RbY2CuS4 (Cmcm, No. 63) by r²SCAN+rVV10, without spin-orbit coupling, over all directions => electron effective mass 0.67 electron masses
Ag2CdSnTe4 (I-42m) by r²SCAN+rVV10 => density 5.95 g/cm³, energy above competing phases 24 meV/atom, cohesive energy 2.84 eV/atom
Y3Ni6Ge2 (Im-3m, No. 229) by r²SCAN, from the Fermi surface => mean plasma frequency 1.34 eV
ThHg2 (P63/mmc), (10-12) surface by RPBE (remark: on (10−12), N next to Th, H to Hg and Th) => barrier to splitting gaseous NH3 in RPBE 0.15 eV, barrier to splitting adsorbed NH3 in RPBE 0.90 eV, transition-state energy for splitting NH3 in RPBE 0.147 eV, energy of NH3's fragments side by side in RPBE -0.74 eV
Sr8Cr7WO32 (P1, No. 1) by r2SCAN meta-GGA => formation energy -2.58 eV per atom
Ca2GdO3 (P-3m1, No. 164), B_i by r2SCAN meta-GGA => change of the cell's net moment with one B atom added 0.25 μB
CdInSbTe (Pmn21, No. 31) by r²SCAN+rVV10 => density 5.70 g/cm³, energy above competing phases 16 meV/atom, cohesive energy 2.65 eV/atom
KGdPdO3 (C2/m, No. 12) by r2SCAN meta-GGA => density 6.44 g/cm³, energy above competing phases 7 meV/atom, cohesive energy 5.07 eV/atom
ThFe4Co (P-6m2), (10-11) surface by r2SCAN meta-GGA => surface energy 2.06 J/m²
In2Se2S (I41md), interstitial O by r2SCAN meta-GGA => binding energy of one added O atom 0.58 eV, volume that one added O atom takes up -16.1 Å³, change of the cell's net moment with one O atom added 0.00 μB
naldrettite (Pd2Sb) by r2SCAN meta-GGA => bulk modulus 138 GPa
Pr3Si2S8Br (C2/c, No. 15) by r2SCAN meta-GGA => volume 24.0 Å³ per atom; vs lab value: volume = 23.20 Å³/atom (diffraction)
YFeH4 (Cmcm), (100) surface by r2SCAN meta-GGA (remark: on (100), next to Fe and Y) => energy of H2's fragments side by side in r2SCAN 0.07 eV
Zr3GeN (Cmcm) by r2SCAN meta-GGA => elongation of the equilibrium shape 1.18, flatness of the equilibrium shape 1.03, share of the equilibrium shape on its main form of face 46 %, mean surface energy of the equilibrium shape 1.872 J/m², formation energy of a 5 nm particle -1.047 eV per atom, sphericity of the equilibrium shape 0.92
CrAu7(111) (Fm-3m, No. 225) by RPBE => adsorption energy of C by RPBE 3.84 eV
Bi2P4O13 (C2/c, No. 15) by r²SCAN+rVV10 => volume 13.6 Å³ per atom; vs lab value: volume = 13.81 Å³/atom (diffraction)
CaNi3Sb2 (C2/m) by r2SCAN meta-GGA => formation energy -0.44 eV per atom
ZnZrNb2O8 (P2, No. 3) by r2SCAN meta-GGA => flatness of the equilibrium shape 1.04, sphericity of the equilibrium shape 0.933
C54 titanium disilicide(001) (Fddd, No. 70) by r2SCAN meta-GGA => adsorption energy of whole CH4 in r2SCAN -0.21 eV
Gd2MgPtO6 (P21/c, No. 14) by HSE06 hybrid DFT => calculated band gap 3.91 eV
Cs4K2Au (I4/mmm) by r2SCAN meta-GGA => volume 93.7 Å³ per atom
PbMg15Ge8Si8N32 (P1, No. 1) by r²SCANh => calculated band gap with spin-orbit coupling 2.23 eV, density 4.21 g/cm³, energy above competing phases 104 meV/atom
LiBaP (P63/mmc) by r²SCAN+rVV10 => density 3.82 g/cm³, energy above competing phases -41 meV/atom, cohesive energy 3.58 eV/atom
Mg2In5 (C2/c), (201) surface by r2SCAN meta-GGA (remark: on (201), N next to Mg, H to In and Mg) => barrier to splitting gaseous NH3 in r2SCAN 0.84 eV, transition-state energy for splitting NH3 in r2SCAN 0.839 eV
scheelite-type BaWO4 (I41/a) by HSE06 (on a learned potential's structures, which DFT didn't relax again where its forces were small, with any size correction from that potential's own relaxations, and in HSE06's lattice) => migration barrier for interstitial H in all three directions, by HSE06 0.42 eV
PtCr2O8(001) (C2/m, No. 12), spin polarization neglected by r²SCAN+rVV10 => surface energy 0.17 J/m²
CuGe64 (R-3m), interstitial Cl by r2SCAN meta-GGA => volume that one added Cl atom takes up 19.4 Å³, change of the cell's net moment with one Cl atom added 0.00 μB
sodium rhodanide (NaSCN) (Pnma, No. 62) by HSE06 hybrid DFT => formation energy -0.37 eV per atom; vs lab value: formation enthalpy = -41.73 kcal/mol, or -0.4524 eV/atom (thiocyanate, 298 K)
Cu2HgSnTeSe3 (Cm) by r2SCAN meta-GGA => formation energy -0.29 eV per atom
AgGe2Te3 (Immm, No. 71) by r²SCAN+rVV10 => density 6.97 g/cm³, energy above competing phases 24 meV/atom, cohesive energy 3.16 eV/atom, states at Fermi level 0.41 per eV per atom
Sr2MgAg2 (C2/c) by revTPSS => magnetic moment 0.00 μB per atom
Fe3Co4Ge (P4/mmm, No. 123) by r²SCAN, from the Fermi surface => mean plasma frequency 5.48 eV